Task: estimate the DFT (PBE) result for AlGaO<sub>3</sub> (space group No. 8) (-3% (010) biaxial strain, out-of-plane dimension fixed) (remark: doubtful).
Answer: hole conductivity effective mass (directional harmonic mean) 3.528 m_0

Q: What does DFT-LDA give for SSb<sub>2</sub>SeTe (space group No. 160) (ε<sub>biax</sub> = +0.75% in the (0001) plane)?
A: The hole conductivity effective mass (directional harmonic mean) is 0.187 m_0.

Q: What does PBE+D3 give for ordered Ge<sub>1.5</sub>Si<sub>1.5</sub>N<sub>4</sub> (space group No. 44)?
A: The hole conductivity effective mass (directional harmonic mean) is 0.778 m_0.

Q: What does DFT-LDA give for 10H-ZnS (space group P63mc) (-1% uniaxial strain along [11-20])?
A: The hole conductivity effective mass (directional harmonic mean) is 0.401 m_0.
When unstrained ZnS (phase not stated) is measured, the hole mass is 0.58 m_e.

Task: estimate the PW91 result for Al<sub>5</sub>N<sub>8</sub>Y<sub>3</sub> (space group No. 35).
Answer: hole conductivity effective mass (directional harmonic mean) 0.439 m_0

Task: estimate the DFT (PBE) result for CoSiV (space group No. 216).
Answer: hole conductivity effective mass (directional harmonic mean) 0.697 m_0, isotropic shear modulus μ (Hill approximation) 106.0 GPa, Hill Young's modulus E<sub>H</sub> 268.8 GPa, elastic stiffness coefficient c<sub>11</sub> 321.5 GPa and elastic stiffness coefficient c<sub>12</sub> 128.7 GPa

Task: estimate the rev-vdW-DF2 result for ordered SnS<sub>0.5</sub>Se<sub>0.5</sub> (space group No. 31) (ε<sub>biax</sub> = -1.5% in the (010) plane).
Answer: hole conductivity effective mass (directional harmonic mean) 0.219 m_0, E(ε) − E(0) 3.369 meV/atom and average of the two in-plane principal stresses (tension taken as positive) -1.379 GPa

Task: estimate the DFT (PBE) result for La3Si2N3O4 (space group Immm).
Answer: hole conductivity effective mass (directional harmonic mean) 0.947 m_0

Q: What does PBE+D3(BJ) give for WMoSe2Te2 (space group P3m1) (-0.5% biaxial strain in the (0001) plane)?
A: The hole conductivity effective mass (directional harmonic mean) is 1.085 m_0, the E(ε) − E(0) is 0.736 meV/atom and the average of the two in-plane principal stresses (tension taken as positive) is -0.954 GPa.

Q: What does DFT-LDA give for Cd₆SeSTe₄ (space group P3) (+2.4% [11̄00] uniaxial strain, lateral dimensions fixed) (remark: doubtful: the gap is so narrow that the bands may be inverted)?
A: The hole conductivity effective mass (directional harmonic mean) is 0.120 m_0.

Q: What does DFT (PBEsol) give for InNO<sub>4</sub> (space group No. 152) (remark: doubtful)?
A: The hole conductivity effective mass (directional harmonic mean) is 6.747 m_0.

Q: What does r2SCAN meta-GGA give for orthorhombic GaLiSe<sub>2</sub>?
A: The hole conductivity effective mass (directional harmonic mean) is 0.600 m_0.

Q: What does rev-vdW-DF2 give for AsB<sub>2</sub>Ga<sub>2</sub>N<sub>3</sub> (space group No. 25)?
A: The hole conductivity effective mass (directional harmonic mean) is 1.190 m_0.

Q: What does DFT (PBEsol) give for H<sub>8</sub>InN<sub>4</sub>Rb (space group No. 85) (remark: doubtful)?
A: The hole conductivity effective mass (directional harmonic mean) is 3.106 m_0.

Task: estimate the r2SCAN meta-GGA result for C<sub>5</sub>HfSi<sub>4</sub> (space group No. 156).
Answer: hole conductivity effective mass (directional harmonic mean) 0.444 m_0

Q: What does rVV10 give for 2H-Se<sub>2</sub>W (space group No. 194) (ε<sub>biax</sub> = -3% in the (0001) plane)?
A: The hole conductivity effective mass (directional harmonic mean) is 0.607 m_0, the E(ε) − E(0) is 26.80 meV/atom and the average of the two in-plane principal stresses (tension taken as positive) is -6.984 GPa.
In experiments on Se2W (monolayer, P63/mmc), the hole mass is 0.45 m_e (monolayer, temperature dependence of Shubnikov-de Haas oscillation amplitude).

Q: What does DFT (PBEsol) give for ordered ZnS<sub>0.5</sub>Se<sub>0.5</sub> (space group No. 156)?
A: The hole conductivity effective mass (directional harmonic mean) is 0.335 m_0.

Q: What does DFT (PBE) give for ordered Sn<sub>0.5</sub>Si<sub>0.25</sub>Ge<sub>0.25</sub>O<sub>2</sub> (space group No. 71) (ε<sub>biax</sub> = +1% in the (001) plane)?
A: The hole conductivity effective mass (directional harmonic mean) is 1.427 m_0, the E(ε) − E(0) is 3.653 meV/atom and the average of the two in-plane principal stresses (tension taken as positive) is 5.800 GPa.

Task: estimate the r2SCAN meta-GGA result for Al<sub>2</sub>BaO<sub>12</sub>Pb<sub>3</sub>Ta<sub>2</sub> (space group No. 107) (remark: doubtful).
Answer: hole conductivity effective mass (directional harmonic mean) 0.932 m_0

Q: What does LAK give for ordered InSbS<sub>1.5</sub>Te<sub>1.5</sub> (space group No. 8) (remark: doubtful)?
A: The hole conductivity effective mass (directional harmonic mean) is 0.434 m_0.

Q: What does DFT (PBEsol) give for calcite-type BGaO<sub>3</sub> (remark: doubtful)?
A: The hole conductivity effective mass (directional harmonic mean) is 1.357 m_0.

Q: What does DFT (PBE) give for HfSnTe2Se2 (space group C2) (remark: doubtful)?
A: The hole conductivity effective mass (directional harmonic mean) is 0.734 m_0.

Q: What does PBE+rVV10L give for LuNaSSe (space group I41md) (+1.5% uniaxial strain along [110], other dimensions held)?
A: The hole conductivity effective mass (directional harmonic mean) is 0.521 m_0.

Q: What does PBEsol+D3 give for ordered Ga<sub>0.4</sub>Al<sub>0.6</sub>P<sub>0.6</sub>As<sub>0.4</sub> (space group No. 160)?
A: The hole conductivity effective mass (directional harmonic mean) is 0.232 m_0.

Q: What does DFT (PBE) give for ordered CuIn<sub>0.5</sub>Al<sub>0.5</sub>O<sub>2</sub> (space group No. 44) (ε<sub>biax</sub> = +1% in the (100) plane) (remark: doubtful)?
A: The hole conductivity effective mass (directional harmonic mean) is 3.611 m_0.

Q: What does DFT (PBE) give for cotunnite-type F<sub>2</sub>Pb (ε<sub>biax</sub> = -1% in the (010) plane)?
A: The hole conductivity effective mass (directional harmonic mean) is 1.604 m_0.

Task: estimate the DFT (PBE) result for 3C-CSi (space group No. 216) (ε<sub>biax</sub> = +1.5% in the (111) plane).
Answer: hole conductivity effective mass (directional harmonic mean) 0.501 m_0, E(ε) − E(0) 7.924 meV/atom and average of the two in-plane principal stresses (tension taken as positive) 8.084 GPa
Measurements on unstrained CSi (3C, F-43m) find a hole mass of 0.45 m_e.

Q: What does DFT (PBEsol) give for a two-dimensional crystal of MoSe<sub>2</sub> (uniaxially strained in-plane by +1.2%, normal to a shortest lattice vector)?
A: The hole conductivity effective mass (directional harmonic mean) is 0.630 m_0, the E(ε) − E(0) is 1.494 meV/atom and the 2D uniaxial stress σ (positive in tension) is 1.313 N/m.

Q: What does PW91 give for a sheet of SnGeSe2 (+4.8% biaxial strain in its plane)?
A: The hole conductivity effective mass (directional harmonic mean) is 0.608 m_0, the E(ε) − E(0) is 26.16 meV/atom and the avg. in-plane σ<sub>2D</sub> (tension > 0) is 1.641 N/m.

Q: What does DFT (PBE) give for ordered Sn<sub>0.2</sub>Ge<sub>0.8</sub>S<sub>0.2</sub>Te<sub>0.8</sub> (space group No. 160) (ε<sub>biax</sub> = +0.75% in the (11-20) plane) (remark: doubtful)?
A: The hole conductivity effective mass (directional harmonic mean) is 0.199 m_0.

Q: What does rSCAN give for γ-CuI (ε<sub>biax</sub> = +1% in the (111) plane)?
A: The hole conductivity effective mass (directional harmonic mean) is 0.511 m_0.
In the lab, unstrained CuI (γ, F-43m) shows a hole mass of 1.4 m_e.

Task: estimate the GFN1-xTB (tight binding) result for SSeW (space group No. 164) (uniaxial strain ε = +1% along [11-20]).
Answer: hole conductivity effective mass (directional harmonic mean) 0.708 m_0, E(ε) − E(0) 1.009 meV/atom and stress along the uniaxial loading direction (positive for tension) 1.777 GPa